ordered Mg₀.₉₃₇₅Cd₀.₀₆₂₅ (P6̄m2) by DFT-r2SCAN → volume per atom 22.3 Å³ per atom
CaCuO₂ (P4/mmm) by r2SCAN+rVV10 → volume per atom 11.5 Å³ per atom
Tc₃Si (Immm) by DFT-r2SCAN → volume per atom 13.5 Å³ per atom
Sc3Bi2Te (I4/mmm) by DFT-r2SCAN → volume per atom 26.6 Å³ per atom
cubic Mg₃P₂, spin-unpolarized by DFT-r2SCAN → volume per atom 21.6 Å³ per atom [experiment: Mg3P2 (Ia-3): volume = 21.65 Å³/atom (diffraction)]
Pd₄Cu₃Sb (Pmma) by r2SCAN+rVV10 → volume per atom 14.2 Å³ per atom
Ti₅Sn₃ (P6₃/mcm) by DFT (LDA) → volume per atom 18.0 Å³ per atom [experiment: volume = 19.13 Å³/atom (diffraction)]
Zn2TiO4 (Imma) by r2SCANh → volume per atom 10.7 Å³ per atom [experiment: Zn2TiO4 (P4322): volume = 10.81 Å³/atom (diffraction)]
GeSb₂Se₄ (R3̄m) by vdW-DF-cx → volume per atom 25.1 Å³ per atom
GdPd₂O₄ (I4₁/a) by DFT-r2SCAN → volume per atom 12.1 Å³ per atom
WC-type VN (P-6m2) by DFT-r2SCAN → volume per atom 8.5 Å³ per atom [experiment: VN (Fm-3m): volume = 8.79 Å³/atom (diffraction)]
Ag5TlIn7 (Imm2) by DFT-r2SCAN → volume per atom 22.4 Å³ per atom
InSb₂Se₃ (C2/m) by r2SCAN+rVV10 → volume per atom 31.6 Å³ per atom
Bi3InTa12O36 (Cm) by r2SCANh → volume per atom 12.6 Å³ per atom
Sm₂Ti₂O₇ (Fd3̄m) by r2SCAN+rVV10 → volume per atom 12.1 Å³ per atom
La₃PbO (Pm3̄m) by r2SCAN+rVV10 → volume per atom 25.8 Å³ per atom
Zr₇TaN₈ (Fm3̄m) by DFT-r2SCAN → volume per atom 11.8 Å³ per atom
BaCa₇Nb₈O₂₄(O₂)₄ (P1) by DFT-r2SCAN → volume per atom 14.5 Å³ per atom
Mg₃Pd₃Zn₂ (Immm) by DFT-r2SCAN → volume per atom 15.3 Å³ per atom
Bi4Te3S3 (R3m) by rev-vdW-DF2 → volume per atom 30.3 Å³ per atom
YNi₅Zn₇ (Imm2) by DFT-r2SCAN → volume per atom 13.4 Å³ per atom
Ba₂PdGa (R3m) by optB86b-vdW → volume per atom 36.8 Å³ per atom
Sr3GaGe3 (Imm2) by DFT-r2SCAN → volume per atom 27.2 Å³ per atom
BaSrMo₂O₆ (Fm3̄m) by DFT-r2SCAN → volume per atom 13.0 Å³ per atom